Calculated properties

Task: estimate the LDA result for SiSn (Fm-3m, no. 225).
Answer: volume per atom 21.2 Å3/atom

Q: What does r²SCAN give for TiTa₂NbC₄ (titanium tantalum niobium carbide) (P2/m, no. 10)?
A: The volume per atom is 11.0 Å3/atom.

As measured, unstrained Pt2Si (I4/mmm) has a volume of 15.49 Å³/atom (diffraction).
Q: What does CHGNet 0.3.0 (machine-learned potential) give for Pt2Si (I4/mmm) (+1.2% uniaxial strain along [100])?
A: The volume per atom is 15.8 Å3/atom.

Task: estimate the r²SCAN result for Mg2CdZn3O6 (Pmmm) (-0.8% biaxial strain in the (001) plane).
Answer: volume per atom 10.2 Å3/atom

Task: estimate the GGA-PBEsol result for Fe₅CoNi₂B₈ (iron cobalt nickel boride) (Pm, no. 6) (-2% [100] uniaxial strain).
Answer: volume per atom 7.6 Å3/atom

Task: estimate the GGA-PBE result for zinc tin nitride (P3m1, no. 156).
Answer: volume per atom 14.1 Å3/atom

Task: estimate the GGA-PBE result for Pb₂RuNbO₆ (lead ruthenium niobium oxide) (I4/m, no. 87).
Answer: volume per atom 13.0 Å3/atom

Q: What does revTPSS give for HgZnS₂ (mercury zinc sulfide) (R3m, no. 160) (pressure: 6 GPa)?
A: The volume per atom is 20.9 Å3/atom.